First-principles data

GdYP2 (R-3m) (biaxial ε∥ = +2.4%, (0001) plane) was studied in r2SCAN, where its net magnetization equals 1.75 μ_B/atom.
When MgTi2O5 (Cmcm) is measured, the band gap is 3.6 eV (298 K). Within r2SCAN, karrooite (MgTi2O5) (Cmcm) is found to have a calculated bandgap of 3.25 eV.
Hf6TiMnPd4 (I4mm) was studied in mBEEF (remark: not the ground state; doubtful), where its net magnetization equals 0.17 μ_B/atom.
Pb2SnZr3O9 (P4/mmm) was studied in MACE-MPA-0 (machine-learned potential) (remark: without LO-TO splitting), where its highest Γ-point phonon frequency equals 746 cm⁻¹.
In the lab, UCu2Ge2 (ThCr2Si2 type, I4/mmm) shows an ordered moment of 1.6 μB (for U). UCu2Ge2 (P4/nmm) was studied in HSE12s, where its density of states N(E) averaged over approximately EF ± 0.2 eV equals 0.198 states/eV per atom, its spin polarization P close to the Fermi level equals 29.95 % and its highest spin moment of any atom equals 2.045 Bohr magnetons.
Within r2SCAN, CuGaSnSe4 (I-4) (biaxial ε∥ = -1%, (001) plane) is found to have an atomic volume of 24.9 A^3/atom.
BaVNiP2 (I-4m2) was studied in PBEsol (remark: without LO-TO splitting), where its highest Γ-point phonon frequency equals 419 cm⁻¹.
Zr6NiGe2 (P-62m) was studied in PBEsol, where its atomic volume equals 19.1 A^3/atom.
Within SOGGA, Pt4Rh2NiAl7 (C2/m) (remark: doubtful: it includes the strain energy of another functional's geometry) is found to have an E_form of -0.93 eV/atom.
CaZrSeO6 (P312) (in the CaZrTeO6 lattice) was studied in r2SCAN, where its calculated bandgap equals 2.22 eV.
In the lab, BaBiO3 (C2/m) at ambient pressure shows a volume of 16.42 Å³/atom (diffraction). monoclinic BaBiO3 (C2/m) (under 6 GPa pressure) was studied in r2SCAN, where its atomic volume equals 15.8 A^3/atom.
MgBePbGeAs4 (C2) (in the MgBeSnPbAs4 lattice) was studied in SOGGA11-X, where its calculated minimum direct band gap equals 2.110 eV.